DFT results

tetragonal Ba2ZrS2Te2 (I4/mmm) by r²SCAN -> formation energy -2.0 eV atom⁻¹
trigonal GaAl2N3 (P3m1), uniaxially strained by -3% along [0001], zero transverse strain by r²SCAN -> E_strained − E_unstrained 14.42 meV atom⁻¹, uniaxial stress (tension positive) -14.22 GPa
monoclinic C2Si3 (C2/m) by r²SCAN -> mean distance d_avg of the 4 nearest atoms from the C site 1.812 Å
cubic NiLa3O (Pm-3m) by HSE12s (remark: without LO-TO splitting) -> ω_max(Γ) 393 cm⁻¹
orthorhombic ordered Mg0.25Zn0.75F2 (Immm) by HSE06+BSE -> binding energy of the lowest zero-momentum exciton 1.404 eV, BSE refractive index at 589 nm 1.550
hexagonal MgLaCu2 (P63/mmc) by r²SCAN -> bulk resistivity at room temperature 35 μΩ cm
trigonal silver aluminium sulfide (P3m1), (10-10)-plane biaxial strain: +1% by HSE -> lowest optical phonon frequency at Γ (imaginary shown as negative) 23.83 cm⁻¹
CsCl-type ruthenium monosilicide, -2.4% [111] uniaxial strain by r²SCAN -> calculated E_g 0.0 eV [measured: unstrained RuSi (P213): band gap = 0.26 eV (electrical transport)]
rhombohedral SnGe3S2Se2 (R3m), (0001)-plane biaxial strain: -1.5% by GGA-PBEsol -> lowest optical phonon frequency at Γ (imaginary shown as negative) 55.61 cm⁻¹
rhombohedral ordered Ti0.5Hf0.5C (R-3m) by r²SCAN -> density of states within about 0.2 eV of the Fermi energy 0.129 states/eV per atom, direction-averaged Drude plasma frequency 3.741 eV, bare in-plane plasma frequency ω_p,ab 3.697 eV, Drude ħω_p (c-axis component) 3.827 eV, orientation-averaged ρλ product 25.34 10⁻¹⁶ Ω m², in-plane ρλ product 26.15 10⁻¹⁶ Ω m²
monoclinic ordered Cs0.75Rb1.25S (Pm) by PET-OMAD-S (machine-learned potential) -> volume per atom 36 A^3/atom
tetragonal AlGe2Sb (I-42d), (001)-plane biaxial strain: +0.8% by CHGNet 0.3.0 (machine-learned potential) (remark: doubtful: it relaxed to a cell whose proportions differ from the given one's by over 8%) -> volume per atom 27 A^3/atom
monoclinic ordered Ga0.5Al0.5As (P2/m) by GGA-PBEsol (remark: without LO-TO splitting) -> ω_max(Γ) 387 cm⁻¹
Cd5Ag (P-6m2), on the lattice of Au5Ag by HSE -> calculated E_g 0.0 eV
Zr6IrPd (I4/mmm), on the lattice of Ti6IrPd by HSE12s -> density of states within about 0.2 eV of the Fermi energy 0.528 states/eV per atom
monoclinic Cd2BN2Cl (C2/c) by PBEsol0 -> lowest optical phonon frequency at Γ (imaginary shown as negative) 38.26 cm⁻¹
Sn5STe4 (C2/m) by SevenNet-l3i5 (machine-learned potential) -> volume per atom 31 A^3/atom
orthorhombic Li2GeSe3 (Imm2) by r²SCAN -> calculated E_g 0.9 eV
HgY (Pm-3m) by GGA-PBEsol -> C44 39.69 GPa, Poisson's ratio (Voigt–Reuss–Hill average) 0.330, polycrystalline longitudinal sound velocity 3.391 km/s, transverse wave speed c_T in a polycrystalline solid 1.708 km/s, Debye temperature Θ_D from the average sound velocity 195.9 K
Au2GaBS4 (I-4) by HSE -> calculated smallest direct gap 1.761 eV
CuCrO2 (Cmcm), -3% uniaxial strain along [100] by GGA-PBEsol -> cell parameter a 2.869 Å, b lattice parameter 4.948 Å, unit cell dimension c 11.58 Å, density 5.961 g cm⁻³, mean nearest-neighbor separation 1.868 Å, shortest Cu–X distance (X in the first shell) 1.838 Å
trigonal CdBe7S5Se3 (P3m1), +1.5% (0001) biaxial strain, out-of-plane dimension fixed by r²SCAN -> lowest optical phonon frequency at Γ (imaginary shown as negative) 39.01 cm⁻¹, mean high-frequency relative permittivity 5.264, directionally averaged long-wavelength refractive index 2.294, birefringence (n_e − n_o) 0.036
orthorhombic Sr2ZnGa3 (Pmm2) by GGA-PBEsol (remark: doubtful: it relaxed to a cell whose proportions differ from the given one's by over 8%) -> B_0 43 GPa
tetragonal In4As2PSb (I-4), (001)-plane biaxial strain: +2% by r2SCAN+D4 -> volume per atom 30 A^3/atom